tetragonal FeAl (space group P4/mmm, no. 123) by r2SCAN -> E$_{f}$ -0.20 eV atom⁻¹ [lab value: FeAl (Pm-3m): formation enthalpy = -0.26 eV/atom (thermochemical measurement)]
C15 Laves phase BaPd$_{2}$ by r2SCAN -> E$_{f}$ -0.65 eV atom⁻¹
monoclinic Hf$_{15}$TcO$_{32}$ (space group Cm, no. 8) by r2SCAN -> E$_{f}$ -3.52 eV atom⁻¹
cubic La$_{3}$AsS$_{3}$ (space group P2$_{1}$3, no. 198) by r2SCAN -> E$_{f}$ -2.32 eV atom⁻¹
spinel ZnV$_{2}$O$_{4}$ by r2SCAN -> E$_{f}$ -2.40 eV atom⁻¹
TmIr (space group Pm-3m) by r2SCAN -> E$_{f}$ -1.05 eV atom⁻¹
monoclinic Ca$_{3}$PbV$_{12}$O$_{32}$ (space group C2/m, no. 12) by HSE06 -> E$_{f}$ -2.55 eV atom⁻¹
antiperovskite Co$_{3}$SnC (space group Pm$\bar{3}$m, no. 221) by r2SCAN -> E$_{f}$ 0.15 eV atom⁻¹
orthorhombic Ba$_{3}$Ag$_{4}$Au$_{4}$ (space group Immm, no. 71) by r2SCAN -> E$_{f}$ -0.51 eV atom⁻¹
orthorhombic Ca$_{2}$Ge (space group Pnma, no. 62) by r2SCAN+rVV10 -> E$_{f}$ -0.73 eV atom⁻¹
orthorhombic Nb$_{4}$V$_{3}$ (space group Fmmm, no. 69), treated as non-magnetic by r2SCAN -> E$_{f}$ 0.03 eV atom⁻¹
Bi2ZrO5 (space group Pnma) by r2SCAN -> E$_{f}$ -2.15 eV atom⁻¹
hexagonal ZrTi$_{2}$N (space group P6$_{3}$/mmc, no. 194) by r2SCAN -> E$_{f}$ -0.99 eV atom⁻¹
Ba3Co(CN)3 (space group P63/m) by r2SCAN+rVV10 -> E$_{f}$ -0.76 eV atom⁻¹
orthorhombic Ba$_{2}$MnTe$_{3}$ (space group Pnma, no. 62) by r2SCAN+rVV10 -> E$_{f}$ -1.62 eV atom⁻¹
hexagonal K$_{2}$HfO$_{3}$ (space group P6$_{3}$/mcm, no. 193) by r2SCAN+rVV10 -> E$_{f}$ -2.78 eV atom⁻¹